Simulation summary

Q: What does PET-MAD-S 1.6 (machine-learned potential) give for C14 SrMg2 (space group P63/mmc)?
A: The cell volume per atom is 32.2 Å³ per atom.
When it is measured, the volume is 31.40 Å³/atom (diffraction).

Task: estimate the r2SCAN result for substitutional oxygen on the carbon site (O(C)) (next to 2 Hf and 4 Zr) in tetragonal ZrHfC2 (space group P4/mmm) (12.5% O doping).
Answer: density of states N(E) averaged over approximately E_F ± 0.4 eV 0.185 states/eV per atom

Task: estimate the PBE result for the (10-10) face of hexagonal CoTe (cobalt monotelluride) (space group P63/mmc) (10.0 Å thick layer) (remark: doubtful: it includes the strain energy of another functional's geometry).
Answer: specific surface energy 0.86 J m-2

Q: What does optB86b-vdW give for trigonal ZnBeO2 (11-20) (space group P3m1) (8.9 Å thick layer)?
A: The ionization potential (IP) is 6.17 eV.